AgNi3(HPO4)2(PO4) (C2/c): calculated and measured properties

Volume
- calculated, r²SCAN+U: 10.05 Å³/atom
- expt.: 10.13 Å³/atom (293 K, diffraction)